* Ag$_4$Si [I$\bar{4}$2m, tetragonal]: r2SCAN meta-GGA density 8.450 g/cm³, mean distance to the nearest neighbour 2.521 Å, lattice constant a 5.605 Å, lattice constant c 5.748 Å, mean distance from the Ag site to its 2 nearest neighbours 2.529 Å
* Ru2AlSn [P4/mmm]: r2SCAN meta-GGA density 9.710 g/cm³, mean distance to the nearest neighbour 2.683 Å, mean distance from Al to its 8 nearest neighbours 2.683 Å, mean distance from Sn to its 8 nearest neighbours 2.683 Å
* GaIn4N5 [I4/m]: HSE06 hybrid DFT density 8.349 g/cm³, mean distance to the nearest neighbour 2.212 Å, lattice constant a 7.207 Å, lattice constant c 4.588 Å, mean distance from the In site to its 6 nearest neighbours 2.306 Å
* Ba$_3$In$_4$O$_9$ [R$\bar{3}$, rhombohedral]: r2SCAN meta-GGA density 6.828 g/cm³, mean distance to the nearest neighbour 2.265 Å, lattice constant a 5.913 Å, lattice constant c 24.46 Å, mean distance from the In site to its 6 nearest neighbours 2.190 Å
* V$_2$FePd$_5$ [I4/mmm, tetragonal]: DFT (PBEsol) density 10.37 g/cm³, mean distance to the nearest neighbour 2.655 Å, lattice constant a 3.800 Å, lattice constant c 15.30 Å, mean distance from the V site to its 12 nearest neighbours 2.663 Å
* AgNi$_2$Cu$_3$ [P6/mmm, hexagonal]: r2SCAN meta-GGA density 8.932 g/cm³, mean distance to the nearest neighbour 2.438 Å, lattice constant a 4.697 Å, lattice constant c 4.048 Å, mean distance from the Ag site to its 6 nearest neighbours 2.712 Å
* AgSbAs$_2$ [I$\bar{4}$2d, tetragonal]: r2SCAN meta-GGA density 5.758 g/cm³, mean distance to the nearest neighbour 2.594 Å, lattice constant a 6.080 Å, lattice constant c 11.84 Å, mean distance from the Ag site to its 4 nearest neighbours 2.578 Å
* ordered Mg$_{0.25}$Zn$_{0.75}$S$_{0.75}$Te$_{0.25}$ [Amm2, orthorhombic]: r2SCAN meta-GGA density 4.092 g/cm³, mean distance to the nearest neighbour 2.382 Å, lattice constant a 3.993 Å, lattice constant b 8.002 Å, lattice constant c 11.28 Å, mean distance from S to its 4 nearest neighbours 2.402 Å
* ScAu$_5$ [F$\bar{4}$3m, cubic]: r2SCAN meta-GGA density 15.18 g/cm³, mean distance to the nearest neighbour 2.865 Å, lattice constant a 7.667 Å, mean distance from the Au site to its first shell of neighbours 2.912 Å
* YPt$_3$Ga$_4$ [P4/mmm, tetragonal]: r2SCAN meta-GGA density 10.90 g/cm³, mean distance to the nearest neighbour 2.620 Å, lattice constant a 4.045 Å, lattice constant c 8.871 Å, mean distance from the Pt site to its first shell of neighbours 2.562 Å
* ordered Al$_{0.5}$Ga$_{0.5}$P [Pmn2$_1$, orthorhombic]: r2SCAN meta-GGA density 3.070 g/cm³, mean distance to the nearest neighbour 2.349 Å, lattice constant a 3.878 Å, lattice constant b 6.655 Å, lattice constant c 6.649 Å, mean distance from Al to its 4 nearest neighbours 2.368 Å
* BaGa2PbO6 [R-3]: HSE06 hybrid DFT density 6.228 g/cm³, mean distance to the nearest neighbour 2.053 Å, lattice constant a 5.318 Å, lattice constant c 18.94 Å, mean distance from the Ga site to its 3 nearest neighbours 1.959 Å
* AuInSTe [Cc, monoclinic]: HSE06 hybrid DFT density 6.385 g/cm³, mean distance to the nearest neighbour 2.429 Å, lattice constant a 9.270 Å, lattice constant b 9.626 Å, lattice constant c 6.976 Å, β of the conventional cell 128.0 °
* NaLi$_2$Sb [Amm2, orthorhombic]: DFT (PBEsol) density 2.204 g/cm³, mean distance to the nearest neighbour 2.829 Å, lattice constant a 5.947 Å, lattice constant b 4.817 Å, lattice constant c 8.344 Å, mean distance from the Na site to its 2 nearest neighbours 2.974 Å
* TiPtPd2 [P4/mmm]: r2SCAN meta-GGA density 12.75 g/cm³, mean distance to the nearest neighbour 2.740 Å, lattice constant a 3.874 Å, lattice constant c 3.956 Å, mean distance from the Ti site to its 12 nearest neighbours 2.759 Å
* ordered Mg$_{0.25}$Hg$_{0.25}$Zn$_{0.5}$Te$_{0.25}$Se$_{0.75}$ [Cm, monoclinic]: r2SCAN meta-GGA density 5.610 g/cm³, mean distance to the nearest neighbour 2.532 Å, lattice constant a 8.363 Å, lattice constant b 8.426 Å, lattice constant c 7.351 Å, β of the conventional cell 124.6 °
* zinc diphosphate (Zn$_2$P$_2$O$_7$) [C2/c, monoclinic]: r2SCAN meta-GGA density 4.147 g/cm³, mean distance to the nearest neighbour 1.602 Å, lattice constant a 6.780 Å, lattice constant b 8.258 Å, lattice constant c 9.124 Å, β of the conventional cell 107.2 ° [experiment: density = 4.1 g/cm³ (α, directly measured density), b = 8.273 Å (powder XRD, on the paper's own axes)]
* Li2MgHgF6 [R3]: r2SCAN meta-GGA density 5.290 g/cm³, mean distance to the nearest neighbour 1.964 Å, lattice constant a 5.228 Å, lattice constant c 14.04 Å, mean distance from the Li site to its 6 nearest neighbours 2.055 Å
* InAlTe3 [P21/m]: r2SCAN meta-GGA density 4.723 g/cm³, mean distance to the nearest neighbour 2.699 Å, lattice constant a 8.529 Å, lattice constant b 4.149 Å, lattice constant c 10.70 Å, β of the conventional cell 103.0 °
* Ca$_5$Mg$_3$Si$_4$ [P$\bar{4}$3m, cubic]: r2SCAN meta-GGA density 1.988 g/cm³, mean distance to the nearest neighbour 2.951 Å, lattice constant a 6.855 Å, mean distance from Mg to its 4 nearest neighbours 2.951 Å, mean distance from Ca to its 4 nearest neighbours 2.979 Å
* LaAg$_2$InO$_4$ [P$\bar{3}$m1, trigonal]: r2SCAN meta-GGA density 6.435 g/cm³, mean distance to the nearest neighbour 2.123 Å, lattice constant a 3.567 Å, lattice constant c 12.50 Å, mean distance from the La site to its 6 nearest neighbours 2.376 Å
* LaW$_2$SiGeC [P4mm, tetragonal]: r2SCAN meta-GGA density 10.28 g/cm³, mean distance to the nearest neighbour 2.343 Å, mean distance from Si to its 5 nearest neighbours 2.550 Å, mean distance from Ge to its 5 nearest neighbours 2.640 Å
* BaLu$_2$Se$_4$ [Fd$\bar{3}$m, cubic]: r2SCAN meta-GGA density 5.842 g/cm³, mean distance to the nearest neighbour 2.874 Å, lattice constant a 12.22 Å, mean distance from the Se site to its 4 nearest neighbours 2.895 Å [experiment: BaLu2Se4 (CaFe2O4 type, Pnma): density = 6.97 g/cm³ (X-ray)]
* LaZnInGa$_2$ [Imm2, orthorhombic]: r2SCAN meta-GGA density 7.086 g/cm³, mean distance to the nearest neighbour 2.695 Å, lattice constant a 4.423 Å, lattice constant b 4.467 Å, lattice constant c 10.88 Å, mean distance from the Zn site to its 5 nearest neighbours 2.602 Å